Calculated properties

SnReS2Se2 (P3m1), -2% biaxial strain in the (0001) plane / r2SCAN+D3(BJ) / cell volume per atom 20.8 Å3/atom
Ba2LaNbO6 (C2/m) / SevenNet-0 (machine-learned potential) / cell volume per atom 16.7 Å3/atom [lab value: volume 16.10 Å³/atom (diffraction)]
YSc2CrO6 (Cmc2_1) / PBE+U / cell volume per atom 12.0 Å3/atom
Fe2AsBr (P-6m2) / SevenNet-l3i5 (machine-learned potential) / cell volume per atom 16.6 Å3/atom
SnGe3Si8 (P3m1), under uniaxial strain of +2% in the [0001] direction / PBE / cell volume per atom 22.6 Å3/atom
In2AlP3 (I-4m2) / revTPSS / cell volume per atom 23.9 Å3/atom
ordered Ga0.8In0.2N (R-3m) / r²SCAN / cell volume per atom 10.0 Å3/atom
low-cristobalite GaPO4 / PBE / cell volume per atom 14.9 Å3/atom [lab value: volume 13.89 Å³/atom (diffraction)]
BiSbSeTe2 (P2_1/m), (010) in-plane biaxial strain of +2.4% / SevenNet-0+D3(BJ) (machine-learned potential) / cell volume per atom 31.7 Å3/atom
YGa2 (P6/mmm) / PBE / cell volume per atom 21.1 Å3/atom [lab value: volume 21.10 Å³/atom (diffraction)]
beta-Si3N4 (P6_3/m), (0001) in-plane biaxial strain of -0.8% / PET-OMAD-S (machine-learned potential) / cell volume per atom 10.4 Å3/atom [lab value: unstrained Si3N4 (P63/m): volume 10.39 Å³/atom (150 K, diffraction)]
WC-type VN, external pressure of 9 GPa / GFN1-xTB (tight binding) / cell volume per atom 7.2 Å3/atom [lab value: VN (Fm-3m) at ambient pressure: volume 8.79 Å³/atom (diffraction)]
Sr2BiTaO6 (P2_1/c) / r²SCAN / cell volume per atom 14.9 Å3/atom
K2OsMoO6 (P4/mmm) / PET-OMat-S (machine-learned potential) / cell volume per atom 12.3 Å3/atom
Ba3PbNb2O9 (P63/mmc), +1% biaxial strain in the (0001) plane / PBEsol / cell volume per atom 16.7 Å3/atom
Mg3Se2Te (P3m1), -0.75% biaxial strain in the (0001) plane / PET-OMat-S (machine-learned potential) / cell volume per atom 29.1 Å3/atom
Zn2SSe (P-4m2), -1.5% biaxial strain in the (110) plane / PBE+D3(BJ) / cell volume per atom 20.7 Å3/atom
PbCuO2 (P4/mmm) / MACE-MPA-0 (machine-learned potential) / cell volume per atom 14.2 Å3/atom
Mg2SnSiN4 (I-4), (001) in-plane biaxial strain of -1% / PBEsol / cell volume per atom 12.1 Å3/atom
In2GaAlO6 (P-6m2), under uniaxial strain of +0.8% in the [0001] direction / PBEsol / cell volume per atom 11.3 Å3/atom
TiNbWN3 (Pm) / PBEsol / cell volume per atom 10.0 Å3/atom
AlSn (R-3m) / SevenNet-0 (machine-learned potential) / cell volume per atom 22.4 Å3/atom
YNbO4 (P-4m2), at 1.5 GPa / revPBE / cell volume per atom 12.0 Å3/atom [lab value: YNbO4 (C2/c) at ambient pressure: volume 12.36 Å³/atom (diffraction)]
PdBi (Fm-3m) / PBEsol / cell volume per atom 22.3 Å3/atom [lab value: PdBi (P63/mmc): volume 22.04 Å³/atom (diffraction)]
FeCoNi2 (Pmma), (001) in-plane biaxial strain of +1.6% / EAM (force field) / cell volume per atom 11.4 Å3/atom
InPbSi (P6_3/mmc) / PBEsol / cell volume per atom 23.8 Å3/atom
BiPS4 (I-4) / LDA / cell volume per atom 22.6 Å3/atom [lab value: BiPS4 (Ibca): volume 24.13 Å³/atom (diffraction)]
Sr2CP2Cl2 (C2/m), -2% biaxial strain in the (001) plane / LDA / cell volume per atom 24.8 Å3/atom
ordered In2S1.5Se1.5 (P2/m) / SevenNet-0+D3(BJ) (machine-learned potential) / cell volume per atom 24.0 Å3/atom
ordered GaSb0.75As0.25 (Cm), (001) in-plane biaxial strain of +1% / BLYP+D3 / cell volume per atom 29.6 Å3/atom
MgZnO2 (P3m1) / AM05 / cell volume per atom 12.0 Å3/atom
Ni3AgCu2Sn2 (Cmmm), (100) in-plane biaxial strain of +1.6% / PBE / cell volume per atom 14.6 Å3/atom